{"compound": "Al3 Ti5 Zr4", "space_group": "No. 187", "method": "DFT-r2SCAN", "maximum local magnetic moment [μ_B]": 0.63, "saturation magnetization [T]": 0.00, "absolute spin polarisation at the Fermi level [%]": 0.0, "energetic preference for ferromagnetism over the lowest-lying alternative ordering [meV per magnetic atom]": -5}
{"compound": "BaCu2O3", "space_group": "I41/amd", "method": "DFT-r2SCAN", "maximum local magnetic moment [μ_B]": 0.56, "saturation magnetization [T]": 0.00, "energetic preference for ferromagnetism over the lowest-lying alternative ordering [meV per magnetic atom]": -52}
{"compound": "Ca2 Cr5 O10", "space_group": "No. 12", "method": "r2SCAN+U", "remark": "the magnetic order is undecided", "maximum local magnetic moment [μ_B]": 2.39, "saturation magnetization [T]": 0.46, "absolute spin polarisation at the Fermi level [%]": 100, "energetic preference for ferromagnetism over the lowest-lying alternative ordering [meV per magnetic atom]": -6}
{"compound": "Cr1 Mn1 O6 V1", "space_group": "No. 2", "method": "r2SCAN+U", "maximum local magnetic moment [μ_B]": 2.70, "saturation magnetization [T]": 0.00, "energetic preference for ferromagnetism over the lowest-lying alternative ordering [meV per magnetic atom]": -1.3}
{"compound": "Fe4 H3 O8", "space_group": "No. 6", "method": "r2SCAN+U", "maximum local magnetic moment [μ_B]": 3.92, "saturation magnetization [T]": 0.08, "absolute spin polarisation at the Fermi level [%]": 34, "energetic preference for ferromagnetism over the lowest-lying alternative ordering [meV per magnetic atom]": -112}
{"compound": "B6 Ni20 V3", "space_group": "No. 225", "method": "DFT-r2SCAN", "remark": "the magnetic order is undecided", "maximum local magnetic moment [μ_B]": 0.25, "saturation magnetization [T]": 0.05, "absolute spin polarisation at the Fermi level [%]": 4}
{"compound": "Mn1 Te2", "space_group": "No. 227", "method": "DFT-r2SCAN", "maximum local magnetic moment [μ_B]": 3.65, "saturation magnetization [T]": 0.42, "absolute spin polarisation at the Fermi level [%]": 65, "energetic preference for ferromagnetism over the lowest-lying alternative ordering [meV per magnetic atom]": 45, "lab value": "Mn1 Te2 (Pa-3): ordered moment = 4.28 μB (for Mn, at 4 K)"}
{"compound": "ordered Cs0.5K0.5NiF3", "space_group": "No. 123", "method": "r2SCAN+U", "maximum local magnetic moment [μ_B]": 1.74, "saturation magnetization [T]": 0.00, "energetic preference for ferromagnetism over the lowest-lying alternative ordering [meV per magnetic atom]": -60}
{"compound": "Co1 O2", "space_group": "No. 87", "method": "DFT-r2SCAN", "maximum local magnetic moment [μ_B]": 0.65, "saturation magnetization [T]": 0.00, "energetic preference for ferromagnetism over the lowest-lying alternative ordering [meV per magnetic atom]": -2.8}
{"compound": "NiFe2TiO6", "space_group": "R3", "method": "r2SCAN+U", "maximum local magnetic moment [μ_B]": 3.95, "saturation magnetization [T]": 0.23, "energetic preference for ferromagnetism over the lowest-lying alternative ordering [meV per magnetic atom]": -124}
{"compound": "Cr1 F6 K2 Sn1", "space_group": "No. 139", "method": "r2SCAN+U", "maximum local magnetic moment [μ_B]": 3.11, "saturation magnetization [T]": 0.00, "energetic preference for ferromagnetism over the lowest-lying alternative ordering [meV per magnetic atom]": -2}
{"compound": "Ca4 Mn1 O5", "space_group": "No. 166", "method": "DFT-r2SCAN", "maximum local magnetic moment [μ_B]": 4.25, "saturation magnetization [T]": 0.00, "energetic preference for ferromagnetism over the lowest-lying alternative ordering [meV per magnetic atom]": -63}
{"compound": "Cu3 F12 Tl4", "space_group": "No. 71", "method": "DFT-r2SCAN", "maximum local magnetic moment [μ_B]": 1.11, "saturation magnetization [T]": 0.04, "energetic preference for ferromagnetism over the lowest-lying alternative ordering [meV per magnetic atom]": -117}
{"compound": "Fe1 Mn1 N3 Si1", "space_group": "No. 9", "method": "DFT-r2SCAN", "maximum local magnetic moment [μ_B]": 3.67, "saturation magnetization [T]": 0.00}
{"compound": "Co2 Hf6 Ni6 Sc3", "space_group": "No. 162", "method": "DFT-r2SCAN", "maximum local magnetic moment [μ_B]": 1.30, "saturation magnetization [T]": 0.00, "absolute spin polarisation at the Fermi level [%]": 0.0, "energetic preference for ferromagnetism over the lowest-lying alternative ordering [meV per magnetic atom]": -30}
{"compound": "Cl3 Li1 Ti1", "space_group": "No. 21", "method": "r2SCAN+U+rVV10", "maximum local magnetic moment [μ_B]": 1.55, "saturation magnetization [T]": 0.00, "energetic preference for ferromagnetism over the lowest-lying alternative ordering [meV per magnetic atom]": -21}